We ran PET-MAD-S 1.6 (machine-learned potential) on tetragonal HfWO₅ (I4mm) and found that its cell volume per atom is 19 Å³/atom. Measurements on ScPt3 (Pm-3m) find a volume of 15.45 Å³/atom (diffraction). We ran PBEsol on L12 ScPt₃ (Pm-3m) and found that its cell volume per atom is 15 Å³/atom.